| compound | space group | system | theory | remark | result | experiment |
|---|---|---|---|---|---|---|
| intermetallic ScHfRhCo | F-43m | - | DFT (PBEsol) | - | calculated band gap Eg 0.00 eV | - |
| Ca5Y3S8 (calcium yttrium sulfide) | R-3m | - | DFT-LDA | - | density of electronic states g(E) within roughly 0.4 eV on either side of the Fermi level 0.275 states/eV per atom | - |
| ScMoO2 (scandium molybdenum oxide) | R-3m | (11-20) face, 6.0 Å thick film | HSE06 hybrid DFT | - | EA 1.55 eV | - |
| ScHf4N5 (scandium hafnium nitride) | R-3m | neutral V(N) center (site 2 of 3), 30 atoms per supercell | DFT (PBEsol) | - | density of electronic states g(E) within roughly 0.4 eV on either side of the Fermi level 0.277 states/eV per atom | - |
| intermetallic Fe2CoPt3 (001) surface | P2/m | 13.0 Å thick film | r2SCAN+rVV10 | - | density of electronic states g(E) within roughly 0.2 eV on either side of the Fermi level 0.719 states/eV per atom; spin polarization P close to the Fermi level -59.05 %; largest on-site spin moment 3.436 μ_B | - |
| intermetallic LaCu4In | F-43m | neutral V(La) center, 24-atom host supercell, chemical potentials taken from the elemental phases | optB86b-vdW | doubtful: it includes the strain energy of another functional's geometry | energy of formation 2.34 eV | - |
| intermetallic Pt3AuZn2 (110) surface | P4/mmm | 6.0 Å thick film | HSE06 hybrid DFT | doubtful: it includes the strain energy of another functional's geometry | surface energy σ 1.55 J m⁻² | - |
| ordered In0.875Al0.125P | Fmm2 | neutral V(In) center (site 2 of 3), 32-atom host supercell, chemical potentials taken from the elemental phases | HSE06 hybrid DFT | doubtful: it includes the strain energy of another functional's geometry | energy of formation 5.53 eV | - |
| Mg2Hf2Pt3 | R3m | - | HSE06 hybrid DFT | - | calculated energy separation between the highest filled and lowest empty states 0.074 eV | - |
| Sc3CoGa3Ge2 | P31m | Cu substituting for Ge, 1 in 6 | DFT (PBEsol) | - | density of electronic states g(E) within roughly 0.4 eV on either side of the Fermi level 0.361 states/eV per atom | - |
| Mg2Cd2TeS3 | Cm | - | SOGGA | - | volume per atom 25.7 A^3/atom | - |
| Ba2NiB2O6 (010) surface | C2/m | 7.9 Å thick film | HSE06 hybrid DFT | - | EA 2.28 eV | - |
| PtPdSe4 | C2/m | - | r2SCAN+SOC | - | density of electronic states g(E) within roughly 0.2 eV on either side of the Fermi level 0.301 states/eV per atom | - |
| Ca2PdCuAl4 | Amm2 | - | r2SCAN+SOC | - | density of electronic states g(E) within roughly 0.2 eV on either side of the Fermi level 0.385 states/eV per atom | - |
| V3Ga2C (vanadium gallium carbide) | P4132 | - | r2SCAN meta-GGA | - | formation energy -0.49 eV atom⁻¹ | - |
| Cu4Hg2Si2Te3S5 | Pm | - | DFT (PBEsol) | - | ΔE_mix vs. Pmn21 Cu2HgSiS4 and Pmn21 Cu2HgSiTe4 47.57 meV atom⁻¹ | - |
| Zr8N3O2 (110) surface | C2/m | 11.0 Å thick film | HSE06 hybrid DFT | doubtful: it includes the strain energy of another functional's geometry | surface energy σ 1.90 J m⁻² | - |
| Mg3TiRh4 | R-3m | - | HSE06 hybrid DFT | - | density of electronic states g(E) within roughly 0.4 eV on either side of the Fermi level 0.306 states/eV per atom | - |
| Ca4Rh3H12 (calcium rhodium hydride) | Im-3m | - | rMS-RPBEl | - | density of electronic states g(E) within roughly 0.4 eV on either side of the Fermi level 0.140 states/eV per atom | - |
| Hf2AlN MAX phase | - | neutral H(i) center, 32-atom host supercell, chemical potentials taken from the elemental phases | r2SCAN meta-GGA | - | energy of formation -0.07 eV | - |
| GaAlNAs | P2221 | - | r2SCAN+rVV10 | - | density of electronic states g(E) within roughly 0.2 eV on either side of the Fermi level 0.147 states/eV per atom | - |
| VMoO5 (vanadium molybdenum oxide) | Cm | (010) face, 3.7 Å thick film | DFT (PBEsol) | - | surface energy σ 0.25 J m⁻² | - |
| Ta9ReSi17 (tantalum rhenium silicide) | C2 | - | SG4 | - | density of electronic states g(E) within roughly 0.4 eV on either side of the Fermi level 0.364 states/eV per atom | - |
| Cu2ZnCl4 (copper zinc chloride) | I-42m | - | DFT (PBEsol) | - | θD from the mean sound velocity 197.6 K | - |
| intermetallic Co3PdNi2 | P-6m2 | - | r2SCAN meta-GGA | - | formation energy 0.07 eV atom⁻¹ | - |
| TaV2N (tantalum vanadium nitride) | C2/m | (001) face, 11.3 Å thick film | DFT-LDA | - | total magnetic moment per atom 0.10 μB per atom | - |
| intermetallic Ta2Mn (001) surface | I4/mmm | 14.5 Å thick film | MS-B86bl | doubtful: it includes the strain energy of another functional's geometry | surface energy σ 3.21 J m⁻² | - |
| Ca2Au3Ga4Al | P-4m2 | neutral O interstitial, 30-atom cell | r2SCAN+rVV10 | - | density of electronic states g(E) within roughly 0.4 eV on either side of the Fermi level 0.378 states/eV per atom | - |
| Pb2SO4F2 | C2/c | - | r2SCAN meta-GGA | - | volume per atom 14.5 A^3/atom | volume = 14.53 Å³/atom (diffraction) |
| Y3Sc3P2As3Sb | Cm | - | DFT-LDA | doubtful: it includes the strain energy of another functional's geometry | formation energy -1.43 eV atom⁻¹ | - |
| La5P4S | C2/m | B(P) center (site 1 of 2), 1/12 substitution | HSE06 hybrid DFT | - | density of electronic states g(E) within roughly 0.4 eV on either side of the Fermi level 0.212 states/eV per atom | - |
| intermetallic CoSn8 | P31m | neutral Sn(i) center, 27 atoms per supercell | SG4 | - | density of electronic states g(E) within roughly 0.4 eV on either side of the Fermi level 0.463 states/eV per atom | - |